HfZn2O4 (Fd-3m) / PBEsol / volume 11.6 Å³/atom
Mg2AgZn2Hg (C2/m), +1.5% biaxial strain in the (001) plane / PBEsol / volume 18.3 Å³/atom
SnSiGe2 (P-4m2) / PBEsol / volume 24.6 Å³/atom
Li2Ca3Sr (P4mm) / r²SCAN+SOC / volume 38.0 Å³/atom
Al2BPAs2 (P3m1), +1% biaxial strain in the (0001) plane / PBEsol / volume 19.3 Å³/atom
Hf2CrRh (P4/mmm) / r2SCAN / volume 16.9 Å³/atom
RbCsHOCl (P1), under biaxial strain of -0.75% in the (001) plane / r²SCAN+D3(BJ) / volume 26.3 Å³/atom
InHg2AgSe4 (I-42m) / HSE06 / volume 28.9 Å³/atom
Cd3Cu3S2Se4 (P-3m1) / PET-OMat-S (machine-learned potential) / volume 19.3 Å³/atom
TlTa3 (P4/mmm), at 1.5 GPa / r²SCAN+rVV10+SOC / volume 18.5 Å³/atom
rock-salt indium monoarsenide (Fm-3m), under biaxial strain of -2% in the (001) plane / vdW-DF3-opt2 / volume 22.6 Å³/atom; vs lab value: unstrained InAs (F-43m): volume 27.79 Å³/atom (diffraction)
Zn3CdS4 (Amm2), under biaxial strain of -1.6% in the (001) plane / MS1 / volume 21.0 Å³/atom
ScAlWO6 (P-31c) / HSE06 / volume 10.4 Å³/atom
Mn3GaN (P4/mmm) / HSE06 (remark: not the ground state) / volume 13.9 Å³/atom; vs lab value: Mn3GaN (Pm-3m): volume 11.85 Å³/atom (diffraction)
Si2Se3 (R-3m) / rVV10 / volume 21.6 Å³/atom
SnGeSi6 (Pmm2) / r2SCAN / volume 22.0 Å³/atom
Mg4STe3 (Cm), under biaxial strain of -2% in the (001) plane / rMS-RPBEl / volume 31.1 Å³/atom
AlPdMg5 (P4/mmm) / revTPSS / volume 20.4 Å³/atom
SnSi2Ge3 (Imm2) / r2SCAN / volume 23.5 Å³/atom
AlGaIn2P4 (Pm), -1% uniaxial strain parallel to [010] / PET-OMAD-S (machine-learned potential) / volume 22.7 Å³/atom
Ti4Co3Cu (Pmmm) / r2SCAN (remark: doubtful) / volume 13.6 Å³/atom
RuTaSi (Cmcm) / r²SCAN+rVV10 / volume 14.6 Å³/atom
Al4Pd2Ir (Cmmm) / r2SCAN / volume 15.2 Å³/atom
ZrHf3O8 (P-43m) / PBEsol / volume 10.7 Å³/atom
Ga2RhAl3 (Immm) / PBEsol / volume 15.8 Å³/atom
Ga2Al3As5 (Cm), at 1 GPa / PBEsol / volume 22.5 Å³/atom
Sn2GaCuO6 (R3) / MACE-MPA-0 (machine-learned potential) / volume 11.8 Å³/atom
MoScN3 (Ama2) / r2SCAN / volume 13.1 Å³/atom
MoCs2F5 (P4/mmm), under biaxial strain of +1.5% in the (001) plane / PET-OMat-S (machine-learned potential) (remark: not the ground state) / volume 25.3 Å³/atom
BeNaAs (P4/nmm) / HSE06 / volume 17.2 Å³/atom; vs lab value: BeNaAs (P63/mmc): volume 18.85 Å³/atom (diffraction)
Zn2SrO3 (Immm) / MS1 / volume 12.6 Å³/atom
GaCu4Hf (F-43m) / HISS+SOC / volume 13.8 Å³/atom